DFT results

Formula  Space group  System  Theory  Remark  Result  lab value
Pb3SeTe2  #139  -  DFT-PBEsol  -  strong-absorption onset (α = 10 μm⁻¹) 1.153 eV; optical reflectance for 589 nm light 68.89 %; refractive index at 589 nm 5.511; imaginary refractive index (589 nm) 5.336; refractive index at 193 nm 1.302; imaginary refractive index (193 nm) 1.780  -
Pt3Fe5Mn2  #10  in the unit cell of Mn2Fe5Ni3  DFT-PBEsol  doubtful  DOS within ~0.2 eV of EF 1.254 states/eV per atom; spin polarization around the Fermi energy -7.39 %; maximum spin magnetic moment on a single atom 1.746 Bohr magnetons  -
BiIn2Au2  #156  -  WC  doubtful: it includes the strain energy of another functional's geometry  E_f -0.03 eV/atom  -
In4CdP4S  #160  biaxial ε∥ = +2%, (0001) plane  DFT (r2SCAN)  -  calculated smallest direct gap 0.822 eV  -
In4Mn3PdY2  #115  -  PET-OMat-S (machine-learned potential)  -  lowest zone-center optical phonon frequency (negative if imaginary) 31.21 1/cm  -
Ba2CuSi2O7  P-421m  at 4 GPa  r2SCAN+rVV10  -  volume 14.5 Å^3/atom  Ba2CuSi2O7 (P-421m) at ambient pressure: volume 15.19 Å³/atom (diffraction)
VTi3C2P2  #164  -  r2SCAN+D3(BJ)  -  DOS within ~0.4 eV of EF 0.421 states/eV per atom  -
PdCoAs  #129  -  DFT (LDA)  doubtful: it includes the strain energy of another functional's geometry  E_f -0.37 eV/atom  -
Pb7SnIr2  #8  (001)-plane biaxial strain: +1.5%, cell clamped out of plane  DFT-PBEsol  -  DOS within ~0.2 eV of EF 0.458 states/eV per atom; strain-induced change in total energy 5.825 meV/atom; average in-plane stress (tensile positive) 2.355 GPa  -
LiNi5P  #123  +1.5% uniaxial strain parallel to [110]  PET-OMat-S (machine-learned potential)  -  strain-induced change in total energy 1.332 meV/atom; σ_uniaxial (tensile > 0) 2.455 GPa  -
MgCoIrSn  F-43m  +3% biaxial strain in the (110) plane, other dimensions held  DFT-PBEsol  -  magnetization M 0.11 μB per atom  -
Sn4Cu2La3  #12  -  hybrid DFT (HSE06)  -  volume 26.6 Å^3/atom  -
C40 TiSi2  -  biaxial ε∥ = -2%, (10-10) plane  PET-MAD-S 1.6 (machine-learned potential)  -  volume 13.4 Å^3/atom  unstrained TiSi2 (Fddd): volume 14.14 Å³/atom (diffraction)
MnYC2  #63  ↑↑↓↓ spin order  hybrid DFT (HSE06)  doubtful: it includes the strain energy of another functional's geometry  energy difference ΔE with respect to the FM-initialised solution 145.0 meV per Mn atom  -
Cu2SrO2  #141  biaxial ε∥ = +1%, (100) plane  HLE16  -  electron effective mass m* 0.80 m_e  -
Pb2BaTl2Te4  #12  -  DFT (r2SCAN)  doubtful: it includes the strain energy of another functional's geometry  E_f -0.69 eV/atom  -